Simulation summary

formula, symmetry, case, method, remark, ionisation energy [eV], lab value
antimony selenide, Pnma, "isolated sheet, 2 layers thick", HSE06@PBE, -, 5.25, "Sb2Se3 (orthorhombic, Pbnm setting, Pnma): ionisation energy = 5.13 eV ((100) face, XPS valence band edge and secondary electron cut-off)"
trigonal lithium niobate, -, "(11-20) surface plane, film thickness 10.1 Å", optB86b-vdW, -, 7.10, -
ordered Hf0.5Zr0.5Se3, Pm, "isolated sheet, 1-layer", PBE+D3(BJ), doubtful, 5.16, -
β-silicon nitride, -, "(0001) surface plane, film thickness 5.8 Å", HSE06@PBE, -, 7.08, -
yttrium orthoaluminate, R-3c, "(11-20) surface plane, film thickness 8.0 Å", DFT (PBE), -, 6.37, -
BiSb3Sn2Te8, Pm, "isolated sheet, 2 layers thick", rev-vdW-DF2, -, 4.93, -
ordered Ge0.5Si0.5O2, I41md, "(110) surface plane, film thickness 6.5 Å", PBE0@PBE, -, 10.24, -
CdPbSSe, P63mc, "(10-10) surface plane, film thickness 7.1 Å", HSE06@PBE, -, 5.79, -
SrHfO3, Pnma, "(100) surface, 11.5 Å film", DFT-LDA, -, 5.96, -
Mg4SiGe, P4/mmm, "(101) surface, 3.6 Å film", r2SCAN meta-GGA, -, 3.62, -
AlInO3, P63/mmc, "(10-10) surface plane, film thickness 5.6 Å", DFT (PBEsol), -, 6.09, -
As4I3P3, Cm, "isolated sheet, 1-layer", HSEsol, doubtful, 5.71, -
As2GaLiNa2, Cmce, "(110) surface plane, film thickness 4.6 Å", PBE0@PBE, -, 4.57, -
Al4AsGaP4, R3m, "(11-20) surface plane, film thickness 3.9 Å", AM05, -, 5.69, -
orthorhombic palladium disulfide, -, "isolated sheet, 1-layer", rVV10, -, 5.64, -
AsIn6P5, Cm, "(010) surface plane, film thickness 12.5 Å", DFT (PBEsol), -, 5.12, -
Mg2CdZnO4, Cm, "(010) surface, 6.7 Å film", DFT (PBE), -, 5.73, -
ordered BiBr2.5Cl0.5, -, isolated sheet, HSE06@PBE, doubtful, 7.88, -
SnSiO4, I41/amd, "(110) surface, 9.3 Å film", DFT (PBE), -, 7.87, -
lithium arsenide, Fm-3m, "(110) surface plane, film thickness 15.2 Å", PBE+D3(BJ), -, 3.96, -
chalcopyrite CuGaSe2, I-42d, "(110) surface, 4.0 Å film", DFT (PBEsol), -, 5.61, -
Pb3SSeTe, Imm2, "(010) surface plane, film thickness 6.3 Å", HSE06@PBE, -, 4.78, -
GeN2OSi, -, "(100)-oriented slab, ~10 Å thick, indexed on the ordered crystal's axes, outermost N replaced by As", DFT (PBE), -, 5.28, -
ordered NbAs0.5P0.5, Imm2, "(010) surface plane, film thickness 3.4 Å", DFT (PBE), -, 4.86, -